DFT results

1. chalcopyrite MgSnAs₂ (space group I-42d): Boltzmann equation in the hybrid HSE06 wave-like tunneling fraction of κ_L at 300 K from the Boltzmann transport equation with HSE06 1.00 %, κ_L anisotropy (max/min) at 300 K from the HSE06 phonon BTE 1.06, phonon thermal conductivity κ_ph in the direction where it is lowest, from the Boltzmann equation with HSE06 at 300 K 13.66 W/m-K, mean frequency-normalised phonon linewidth at 300 K from HSE06 Boltzmann transport 0.70 %, average lattice thermal conductivity at 300 K (HSE06) 14.0 W/m-K
2. scheelite-type SrMoO4 (space group I41/a): Boltzmann equation in the hybrid HSE06 wave-like tunneling fraction of κ_L at 300 K from the Boltzmann transport equation with HSE06 9.43 %, κ_L anisotropy (max/min) at 300 K from the HSE06 phonon BTE 1.16, κ_L along the lowest-κ_L direction (HSE06, 300 K) 2.75 W/m-K, mean frequency-normalised phonon linewidth at 300 K from HSE06 Boltzmann transport 2.26 %, average lattice thermal conductivity at 300 K from the Boltzmann transport equation (HSE06) 3.04 W/m-K; vs measured: thermal conductivity 4.2 W/(m K) (in the basal plane, 300 K)
3. Mg₄Nb₂O₉ (space group P-3c1): Boltzmann equation in the hybrid HSE06 wave-like tunneling fraction of κ_L at 300 K from the Boltzmann transport equation with HSE06 9.29 %, κ_L anisotropy (max/min) at 300 K from the HSE06 phonon BTE 1.08, phonon thermal conductivity κ_ph in the direction where it is lowest, from the Boltzmann equation with HSE06 at 300 K 6.92 W/m-K, mean relative phonon linewidth at 300 K (HSE06) 1.9 %, average lattice thermal conductivity at 300 K (HSE06) 7.1 W/m-K
4. calcite-type GaBO₃: Boltzmann equation in the hybrid HSE06 wave-like tunneling fraction of κ_L at 300 K from the Boltzmann transport equation with HSE06 2.57 %, κ_L anisotropy (max/min) at 300 K from the HSE06 phonon BTE 1.02, phonon thermal conductivity κ_ph in the direction where it is lowest, from the Boltzmann equation with HSE06 at 300 K 15.54 W/m-K, mean frequency-normalised phonon linewidth at 300 K from HSE06 Boltzmann transport 1.16 %, average lattice thermal conductivity at 300 K (HSE06) 15.6 W/m-K
5. FeGa₃ (space group P4₂/mnm): Boltzmann equation in the hybrid HSE06 wave-like tunneling fraction of κ_L at 300 K from the Boltzmann transport equation with HSE06 4.00 %, κ_L anisotropy (max/min) at 300 K from the HSE06 phonon BTE 1.04, phonon thermal conductivity κ_ph in the direction where it is lowest, from the Boltzmann equation with HSE06 at 300 K 6.28 W/m-K, mean frequency-normalised phonon linewidth at 300 K from HSE06 Boltzmann transport 1.10 %, average lattice thermal conductivity at 300 K (HSE06) 6.44 W/m-K; vs measured: thermal conductivity 3.2 W/(m K) (300 K, less the electrons' part, lattice part)
6. Sr₂GaTaO₆ (space group I4/m): Boltzmann equation in the hybrid HSE06 wave-like tunneling fraction of κ_L at 300 K from the Boltzmann transport equation with HSE06 14.00 %, κ_L anisotropy (max/min) at 300 K from the HSE06 phonon BTE 1.24, phonon thermal conductivity κ_ph in the direction where it is lowest, from the Boltzmann equation with HSE06 at 300 K 3.75 W/m-K, mean frequency-normalised phonon linewidth at 300 K from HSE06 Boltzmann transport 3.40 %, average lattice thermal conductivity at 300 K (HSE06) 4.1 W/m-K
7. zircon-type ScVO4 (space group I41/amd): Boltzmann equation in the hybrid HSE06 wave-like tunneling fraction of κ_L at 300 K from the Boltzmann transport equation with HSE06 21.65 %, κ_L anisotropy (max/min) at 300 K from the HSE06 phonon BTE 1.02, phonon thermal conductivity κ_ph in the direction where it is lowest, from the Boltzmann equation with HSE06 at 300 K 3.50 W/m-K, mean frequency-normalised phonon linewidth at 300 K from HSE06 Boltzmann transport 4.35 %, average lattice thermal conductivity at 300 K from the Boltzmann transport equation (HSE06) 3.55 W/m-K, isotropically averaged κ_ph for 20 nm grains at 300 K at the HSE06 level 2.85 W/m-K
8. CuV₂O₆ (space group P-1): Boltzmann equation in the hybrid HSE06 wave-like tunneling fraction of κ_L at 300 K from the Boltzmann transport equation with HSE06 9.14 %, mean relative phonon linewidth at 300 K (HSE06) 3.0 %
9. ZnSiO₃ (space group Cmme): Boltzmann equation in the hybrid HSE06 wave-like tunneling fraction of κ_L at 300 K from the Boltzmann transport equation with HSE06 11.00 %, κ_L anisotropy (max/min) at 300 K from the HSE06 phonon BTE 2.97, phonon thermal conductivity κ_ph in the direction where it is lowest, from the Boltzmann equation with HSE06 at 300 K 2.56 W/m-K, mean frequency-normalised phonon linewidth at 300 K from HSE06 Boltzmann transport 3.90 %, average lattice thermal conductivity at 300 K (HSE06) 4.47 W/m-K
10. MgHgO₂ (space group R-3m): Boltzmann equation in the hybrid HSE06 wave-like tunneling fraction of κ_L at 300 K from the Boltzmann transport equation with HSE06 1.30 %, κ_L anisotropy (max/min) at 300 K from the HSE06 phonon BTE 1.91, phonon thermal conductivity κ_ph in the direction where it is lowest, from the Boltzmann equation with HSE06 at 300 K 13.52 W/m-K, mean frequency-normalised phonon linewidth at 300 K from HSE06 Boltzmann transport 2.59 %, average lattice thermal conductivity at 300 K (HSE06) 17.63 W/m-K
11. CdSnSbP (space group Cc): Boltzmann equation in the hybrid HSE06 wave-like tunneling fraction of κ_L at 300 K from the Boltzmann transport equation with HSE06 0.63 %, κ_L anisotropy (max/min) at 300 K from the HSE06 phonon BTE 1.17, phonon thermal conductivity κ_ph in the direction where it is lowest, from the Boltzmann equation with HSE06 at 300 K 6.53 W/m-K, mean relative phonon linewidth at 300 K (HSE06) 0.9 %, average lattice thermal conductivity at 300 K (HSE06) 7.02 W/m-K
12. CuHg2GaS4 (space group I-4): Boltzmann equation in the hybrid HSE06 wave-like tunneling fraction of κ_L at 300 K from the Boltzmann transport equation with HSE06 7.14 %, κ_L anisotropy (max/min) at 300 K from the HSE06 phonon BTE 1.13, κ_L along the lowest-κ_L direction (HSE06, 300 K) 1.32 W/m-K, mean frequency-normalised phonon linewidth at 300 K from HSE06 Boltzmann transport 3.59 %, average lattice thermal conductivity at 300 K from the Boltzmann transport equation (HSE06) 1.43 W/m-K
13. SrZnO₂ (space group Pnma): Boltzmann equation in the hybrid HSE06 wave-like tunneling fraction of κ_L at 300 K from the Boltzmann transport equation with HSE06 6.63 %, κ_L anisotropy (max/min) at 300 K from the HSE06 phonon BTE 1.62, phonon thermal conductivity κ_ph in the direction where it is lowest, from the Boltzmann equation with HSE06 at 300 K 3.83 W/m-K, mean relative phonon linewidth at 300 K (HSE06) 2.8 %, average lattice thermal conductivity at 300 K (HSE06) 4.98 W/m-K
14. orthorhombic CaTiO₃ (space group Pnma): Boltzmann equation in the hybrid HSE06 wave-like tunneling fraction of κ_L at 300 K from the Boltzmann transport equation with HSE06 47.00 %, κ_L anisotropy (max/min) at 300 K from the HSE06 phonon BTE 1.11, phonon thermal conductivity κ_ph in the direction where it is lowest, from the Boltzmann equation with HSE06 at 300 K 2.89 W/m-K, mean frequency-normalised phonon linewidth at 300 K from HSE06 Boltzmann transport 7.40 %, average lattice thermal conductivity at 300 K (HSE06) 3.01 W/m-K; vs measured: thermal conductivity 4 W/(m K) (295 K)
15. EuMoO4 (space group I41/a): Boltzmann equation in the hybrid HSE06 wave-like tunneling fraction of κ_L at 300 K from the Boltzmann transport equation with HSE06 8.56 %, mean relative phonon linewidth at 300 K (HSE06) 2.3 %
16. half-Heusler YPtSb: Boltzmann equation in the hybrid HSE06 wave-like tunneling fraction of κ_L at 300 K from the Boltzmann transport equation with HSE06 0.90 %, κ_L anisotropy (max/min) at 300 K from the HSE06 phonon BTE 1.00, phonon thermal conductivity κ_ph in the direction where it is lowest, from the Boltzmann equation with HSE06 at 300 K 5.11 W/m-K, mean frequency-normalised phonon linewidth at 300 K from HSE06 Boltzmann transport 0.97 %, average lattice thermal conductivity at 300 K (HSE06) 5.1 W/m-K